PET-OMAD-S (machine-learned potential) gives BaScAgS₂Se in #63 a minimum optical phonon frequency ω_min at the Γ point (imaginary modes negative) of 38.27 cm^-1.
M06-SX predicts that AgAlO₂ in #33 has a calculated electronic band gap of 2.7 eV. In the lab, it shows a band gap of 2.83 eV.
PBEsol predicts that Mg2Zn3CdS2Se4 in P1 (-3% biaxial strain in the (100) plane) has a strain energy of 14.27 meV atom⁻¹ and a half-trace of the in-plane stress tensor (compression negative) of -3.348 GPa.
r²SCANh predicts that KZnP in #194 has a calculated minimum direct band gap of 1.855 eV.
PBEsol+DMFT gives RuTi₂ in #139 a largest local d moment surviving at long times in the paramagnet of 0.126 μ_B, a largest instantaneous d-shell moment m_inst of 1.622 μ_B and a quasiparticle mass enhancement of 1.152.
r2SCAN gives Sr₃Se₂Te in #164 a ΔHf of -2.2 eV/atom.
r²SCAN+D3(BJ)+SOC gives ScInTe₃ in #11 a calculated minimum direct band gap of 0.639 eV.
optB88-vdW predicts that ScAl4N5 in I-4m2 has a calculated minimum direct band gap of 2.698 eV. In the lab, Al0.8Sc0.2N (alloy, P63mc) shows a band gap of 5.0 eV (film, absorption edge from spectroscopic ellipsometry).
PBEsol predicts that ZrNb₂C in #65 has a ΔHf of -0.4 eV/atom.
HSE06+BSE gives zircon-type LuVO₄ (+1% uniaxial strain along [110]) (remark: doubtful) a ground-state direct-exciton binding energy of 1.044 eV and a n_BSE(589 nm) of 2.195.
PBEsol predicts that BaGeP₂ in #122 has a harmonic mean of the directional hole effective masses of 0.343 m0, a Hill shear modulus of 23.75 GPa, a modulus of elasticity (Hill average) of 61.68 GPa, an elastic stiffness c11 of 111.0 GPa and an elastic stiffness c12 of 55.29 GPa.
HSE06 gives Na2UO4 in I4/mmm a ΔHf of -2.7 eV/atom. When Na2UO4 (α, Pbam) is measured, the formation enthalpy is -1897.7 kJ/mol (298 K, recommended average of five determinations, solution calorimetry).
PBEsol predicts that ordered Mg₀.₅Cd₀.₂₅Zn₀.₂₅Se in #8 (+0.8% biaxial strain in the (001) plane) has a strain energy of 0.667 meV atom⁻¹ and a half-trace of the in-plane stress tensor (compression negative) of 0.519 GPa.
r2SCAN gives Ba₃B₂Hf₃O₁₂ in #189 (remark: doubtful: two programs disagree under PBEsol) a ΔHf of -3.4 eV/atom.
r2SCAN predicts that In₂O₃ in #12 has a crystallographic density Dx of 6.987 g cm⁻³, a nearest-neighbor distance averaged over all atoms of 2.087 angstrom, a unit cell dimension a of 12.12 angstrom, a length of lattice vector b of 3.306 angstrom, a unit-cell edge length c of 6.863 angstrom and a conventional-cell β of 106.3 deg. As measured, In2O3 (cubic, Ia-3) has a density of 7.18 g/cm³ (298 K).
WC gives BaTeSe₂ in #99 (+2% biaxial strain in the (001) plane, other dimensions held) a strain energy of 11.29 meV atom⁻¹ and a half-trace of the in-plane stress tensor (compression negative) of 2.735 GPa.
r2SCAN predicts that TlCdInI₅Br in #1 has a V/N of 41 A^3/atom.
GW (G0W0@HSE06) predicts that Sc₂S₂Te in #71 (+4.5% biaxial strain in the (100) plane) has a calculated minimum direct band gap of 2.712 eV.
HISS gives Pd2Sn3 in P-3m1 (on the lattice of Pd2Ga3) (remark: without LO-TO splitting) an ω_max(Γ) of 270 cm^-1.
HSE06 gives Ba2Pd3Ga in Pmm2 a Debye temperature from elastic constants of 171.4 K.
LMBJ gives CdSiP₂ in #122 a calculated minimum direct band gap of 2.054 eV. In the lab, it shows a smallest direct gap of 2.71 eV (300 K, reflectance spectra).
r2SCAN predicts that RhCuAl₂ in #123 has a ΔHf of -0.7 eV/atom.
HSE12s predicts that In₂Te₅ in #87 (-1.5% biaxial strain in the (001) plane) has a calculated minimum direct band gap of 1.645 eV, a strain energy of 1.509 meV atom⁻¹ and a half-trace of the in-plane stress tensor (compression negative) of -0.482 GPa.
MACE-MPA-0 (machine-learned potential) gives Ga7P2Bi4Sb in R3m a V/N of 29 A^3/atom.
rev-vdW-DF2 gives tetradymite-type Bi₂Se₂Te (at 3 GPa) a minimum optical phonon frequency ω_min at the Γ point (imaginary modes negative) of 48.51 cm^-1, a lattice thermal conductivity at 300 K, averaged over x, y and z of 2.926 W/m-K, a phonon thermal conductivity κph in the plane normal to c at 300 K of 3.091 W/m-K, a lattice contribution to the c-axis thermal conductivity at 300 K of 2.596 W/m-K and a κl,avg (300 K, no isotope scattering) of 2.952 W/m-K. In the lab, Bi2Se2Te (R-3m) shows a thermal conductivity of 1.45 W/(m K) (total, n-type) and a thermal conductivity of 1.45 W/(m K) (n-type).
r2SCAN gives Si₆GeCSn₄ in #5 (+1.2% biaxial strain in the (001) plane) a D(E) averaged from about 0.4 eV below to about 0.4 eV above EF of 0.105 states/eV per atom, a strain energy of 2.664 meV atom⁻¹ and a half-trace of the in-plane stress tensor (compression negative) of 1.547 GPa.
PBEsol predicts that SnCd₂SSe₂ in #156 has a D(E) averaged from about 0.2 eV below to about 0.2 eV above EF of 0.104 states/eV per atom, a Hill shear modulus of 28.83 GPa, a modulus of elasticity (Hill average) of 75.85 GPa, an elastic stiffness c11 of 107.1 GPa, an elastic stiffness c12 of 49.23 GPa and an elastic stiffness c13 of 52.02 GPa.
r²SCAN+D3(BJ)-ATM predicts that ordered In₀.₂₅Al₀.₇₅Sb in #25 has a static dielectric constant of 12.
SevenNet-l3i5 (machine-learned potential) gives CaLa₂SnO in #123 a V/N of 25 A^3/atom.
HSE06 gives ordered Ga₀.₆Al₀.₄P₀.₄Sb₀.₆ in #160 (on the lattice of Ga3Al2As2Sb3) a nearest-neighbor distance averaged over all atoms of 2.526 angstrom and a mean distance d_avg of the 4 nearest atoms from the P site of 2.499 angstrom.
HSE06 gives CdHgZn2Se4 in P3m1 (at 4 GPa) a unit cell dimension a of 4.081 angstrom, a unit-cell edge length c of 13.60 angstrom, a crystallographic density Dx of 6.432 g cm⁻³, a nearest-neighbor distance averaged over all atoms of 2.487 angstrom, a shortest Cd–neighbor distance in the first coordination shell of 2.571 angstrom and a longest center-to-vertex distance in the Cd coordination polyhedron of 2.583 angstrom.
r2SCAN predicts that Ga2Al3As5 in Cm (at 1 GPa) has a V/N of 23 A^3/atom.